Simulation summary

PET-OMAD-S (machine-learned potential) predicts that Hg2Zn3S5 (space group R3m) has a GH of 24.48 GPa, a VRH-averaged elastic modulus E of 65.46 GPa, a C11 of 95.21 GPa, a C12 of 50.36 GPa, a C13 of 46.70 GPa and a C33 of 128.9 GPa.
In the lab, Ta2O5 (Pmmm) at ambient pressure shows a volume of 12.73 Å³/atom (diffraction). HSE06 hybrid DFT gives monoclinic tantalum(V) oxide (space group #12) (pressurized to 3 GPa) an atomic volume of 13.2 Å³ per atom.
PBEsol+SOC gives orthorhombic BrI2Ti (space group #40) (uniaxially strained by +3% along [010]) a magnitude of the largest atomic orbital magnetic moment of 0.024 Bohr magnetons.
vdW-DF-cx predicts that RbVBr6 (space group F-43m) (+4.5% uniaxial strain along [001]) has an E(ε) − E(0) of 2.060 meV atom⁻¹ and a σ_uniaxial (tensile > 0) of 0.494 GPa.
Experiment gives unstrained SiC (phase not stated) an electron mass of 0.6 m_e (mean value). r2SCAN+D4 gives 36H-carborundum (space group #156) (uniaxially strained by +4.5% along [0001], zero transverse strain) a me* of 0.57 m_0.
TASK gives rutile stannic oxide (-2.25% biaxial strain parallel to (100), zero out-of-plane strain) a directionally averaged hole effective mass (harmonic mean) of 1.432 m_0.
Measurements on Rh3V (Pm-3m) find a volume of 13.66 Å³/atom (diffraction). MS-PBEl gives L12 Rh3V an atomic volume of 13.4 Å³ per atom.
LDA (VWN) gives tetragonal Pd4NiCuGa2 intermetallic (space group #123) a mean density of states in a window of roughly ±0.2 eV centred on EF of 0.445 states/eV per atom.